1. monoclinic ordered Hf0.5Zr0.5N (space group C2/m, #12), ordering with C2/m symmetry, 50% of pairs unlike: PBE DOS near EF (about ±0.4 eV) 0.319 states/eV per atom
2. hexagonal FeGe (space group P6/mmm), spins alternating (0001) planes: PBE DOS near EF (about ±0.4 eV) 0.771 states/eV per atom, maximum local spin moment 1.412 μB; vs experiment: FeGe (B35-type hexagonal kagome (CoSn type), P6/mmm): ordered moment = 1.5 μB (single crystal, for Fe, neutron scattering)
3. orthorhombic Mo2RuCuAl8 (space group Pmm2, #25), +2% (001) biaxial strain, out-of-plane dimension fixed: r²SCAN DOS near EF (about ±0.4 eV) 0.451 states/eV per atom, total energy per atom referenced to zero strain 13.94 meV/atom, mean biaxial stress (tension positive) 6.019 GPa
4. monoclinic CuIn2Al3O8 (space group Cm, #8): PBE (remark: doubtful) DOS near EF (about ±0.4 eV) 0.111 states/eV per atom, spin polarization P close to the Fermi level -22.18 %
5. GaAl2B3N6 (space group P3m1), at 2 GPa: rev-vdW-DF2 DOS near EF (about ±0.4 eV) 0.043 states/eV per atom
6. tetragonal MnFeNi2 (space group P4/mmm, #123), biaxial ε∥ = -3%, (001) plane: PBE DOS near EF (about ±0.4 eV) 0.895 states/eV per atom, maximum local spin moment 3.007 μB
7. monoclinic In3Cu5O4 (space group Cm, #8): r²SCAN (remark: doubtful) DOS near EF (about ±0.4 eV) 0.186 states/eV per atom
8. monoclinic TaPt4S10 (space group C2/m, #12), biaxial ε∥ = -2%, (100) plane: PBE+D3(BJ) (remark: doubtful) DOS near EF (about ±0.4 eV) 0.260 states/eV per atom
9. monoclinic TiTaC2 (space group P2/m, #10), -1.5% [001] uniaxial strain: TPSS DOS near EF (about ±0.4 eV) 0.288 states/eV per atom
10. Y3FeB7 (space group Cmcm): PBEsol DOS near EF (about ±0.4 eV) 0.280 states/eV per atom
11. tetragonal Mn2AuZn (space group P4/mmm, #123), -1% [110] uniaxial strain: PBEsol DOS near EF (about ±0.4 eV) 0.660 states/eV per atom, maximum local spin moment 3.327 μB, total energy per atom referenced to zero strain 0.504 meV/atom, σ_uniaxial (tensile > 0) -1.149 GPa
12. tetragonal LaMn4Al8 (space group I4/mmm, #139), -2.25% (001) biaxial strain, out-of-plane dimension fixed: PBEsol DOS near EF (about ±0.4 eV) 0.735 states/eV per atom, spin polarization P close to the Fermi level -11.44 %, maximum local spin moment 1.996 μB, total energy per atom referenced to zero strain 14.90 meV/atom, mean biaxial stress (tension positive) -6.970 GPa
13. trigonal ZrTa3Nb4N8 (space group P3m1, #156), biaxial ε∥ = +1.5%, (0001) plane: r²SCAN DOS near EF (about ±0.4 eV) 0.232 states/eV per atom, total energy per atom referenced to zero strain 10.93 meV/atom, mean biaxial stress (tension positive) 10.65 GPa
14. orthorhombic MnFe2Pt4Pd5 (space group Pmmm, #47), in the MnFe2Pt4Ni5 lattice: LDA DOS near EF (about ±0.4 eV) 0.996 states/eV per atom, spin polarization P close to the Fermi level -17.56 %, maximum local spin moment 3.328 μB
15. trigonal Mg4As2S (space group P3m1, #156), ordering with P3m1 symmetry, 25% of pairs unlike: PW91 DOS near EF (about ±0.4 eV) 0.262 states/eV per atom, relative energy vs. the P-6m2 ordering with 100% heteroatomic pairs 95.44 meV/atom
16. orthorhombic HfNb2TiSi8 (space group Amm2, #38): PW91 DOS near EF (about ±0.4 eV) 0.427 states/eV per atom